1. WRh2Co, (100) film, about 8 Å thick ({0001} on the underlying hexagonal axes), with Ir for the outermost Co: HSE (remark: doubtful) electron work function 5.38 eV
2. TiNbMnRu (P4mm), Re substituting for Mn, 1 in 8: BEEF-vdW (remark: doubtful: it includes the strain energy of another functional's geometry) substitutional energy -0.15 eV
3. Ba2CuGa3Ge4 (P-4m2), La substituting for Ba, 10% La: BEEF-vdW (remark: doubtful) near-Fermi-level density of states (DOS, window half-width ≈ 0.4 eV) 0.286 states/eV per atom
4. calcium rhodium silicide CaRh2Si2 (I4/mmm, #139), (100) surface plane, 8.1 Å thick: GGA-PBEsol near-Fermi-level density of states (DOS, window half-width ≈ 0.2 eV) 0.430 states/eV per atom
5. fluorite-type radium difluoride: HSE volume 21.8 Å3/atom; vs measured: volume 21.52 Å³/atom (diffraction)
6. Ga2AlN2P (Imm2), (100) surface, 8.5 Å film: HSE theoretical minimum direct band gap 2.678 eV
7. dysprosium iron copper oxide DyFe4Cu3O12 (Im-3, #204): SCAN+rVV10 near-Fermi-level density of states (DOS, window half-width ≈ 0.4 eV) 0.491 states/eV per atom, spin polarization P close to the Fermi level -48.88 %, largest atomic spin magnetic moment 4.902 Bohr magnetons
8. Ag2GeTe3 (Cmc21, #36), (010) surface plane, 3.8 Å thick: GGA-PBEsol valence band maximum below the vacuum level 5.00 eV
9. ordered Mg0.5Zn0.5S0.75Te0.25 (Cm, #8), (010) surface plane, 4.0 Å thick: r²SCAN γ_surf 0.35 J m⁻²
10. ordered NbGa1.5Al1.5 (P-4m2, #115), neutral antisite gallium on the niobium sublattice, 32-site supercell: r²SCAN avg. 1NN radial relaxation around the defect (+ outward, − inward) 0.024 Å, largest displacement magnitude among host-lattice atoms 0.090 Å
11. Tl3ClBr2 (Immm), (100) surface, 11.5 Å film: r²SCAN valence band maximum below the vacuum level 5.49 eV
12. Pd2OCl2 (palladium(II) oxide chloride) (I41/amd, #141), neutral chlorine vacancy, 30-site supercell: PBE0 theoretical largest energy gap near the Fermi level 1.929 eV, theoretical E_LUMO − E_HOMO 1.929 eV, total spin moment per cell 1 Bohr magnetons, largest atomic spin magnetic moment 0.272 Bohr magnetons
13. AlGa5As2Sb4 (Cm, #8), neutral antisite antimony on the arsenic sublattice (next to 2 Al and 2 Ga), pure-element reservoirs, 36-atom supercell: SevenNet-l3i5 (machine-learned potential) E_f 0.47 eV
14. silver copper tin selenide Ag2CuSnSe4 (I-42m, #121), (100) surface plane, 8.5 Å thick: LDA electron work function 5.14 eV
15. WMoSe3Te (P-6m2): DD-RSH-CAM theoretical largest energy gap near the Fermi level 0.902 eV, theoretical E_LUMO − E_HOMO 0.902 eV
16. Ti2SnS6 (P-31m): LAK (remark: doubtful: it includes the strain energy of another functional's geometry) mixing energy relative to SnS2 and TiS2 in the P-3m1 structure 59.47 meV/atom